rigid-ion Morse (force field) run on ilmenite-type CaSnO₃ finished: volume = 13.4 Å³/atom; vs observed: volume = 13.29 Å³/atom (diffraction)
PBE+U run on Na₄GdSn₆ intermetallic (P6₃/mmc) finished: volume = 28.9 Å³/atom
PBEsol run on potassium bismuth hafnium oxide (KBiHf₂O₆) (Amm2) finished: volume = 13.9 Å³/atom
PET-OMAD-S (machine-learned potential) run on HfTiGe2 (Pmma), +2% biaxial strain in the (001) plane finished: volume = 17.2 Å³/atom
PBE run on WMn₂Al intermetallic (Fm3̄m) finished: volume = 12.8 Å³/atom
r2SCAN run on indium barium niobium oxide (InBa₂NbO₆) (P4/mmm), at 4.5 GPa finished: volume = 14.1 Å³/atom
PBE+U run on GdCoGaAl₃ intermetallic (Pmma) finished: volume = 17.2 Å³/atom
MACE-MPA-0 (machine-learned potential) run on manganese nickel fluoride (MnNiF₄) (Cmmm) finished: volume = 12.8 Å³/atom
PET-OMAD-S (machine-learned potential) run on cadmium mercury zinc selenide (CdHgZn₂Se₄) (P3m1), P3m1 order with 40% unlike pairs finished: volume = 25.3 Å³/atom
PBEsol run on rhombohedral Al4C3 (R-3m) finished: volume = 11.5 Å³/atom; vs observed: volume = 11.42 Å³/atom (diffraction)
LDA run on niobium tungsten molybdenum silicide (NbW₂MoSi₈) (P2/m) finished: volume = 13.4 Å³/atom
PBE run on lead mercury selenide (PbHgSe₂) (P3m1) finished: volume = 35.4 Å³/atom
GFN1-xTB (tight binding) run on GeSiC₂ (P6̄m2), at 8 GPa finished: volume = 13.7 Å³/atom
r2SCAN run on GeSi₉ (I4̄) finished: volume = 20.3 Å³/atom
GFN1-xTB (tight binding) run on WMo3S8 (Pmm2), -1% biaxial strain in the (010) plane (remark: doubtful: it relaxed to a cell whose proportions differ from the given one's by over 8%) finished: volume = 17.3 Å³/atom
rev-vdW-DF2 run on iron sulfide (FeS) (P4/nmm) finished: volume = 15.8 Å³/atom; vs observed: volume = 17.03 Å³/atom (298 K, diffraction)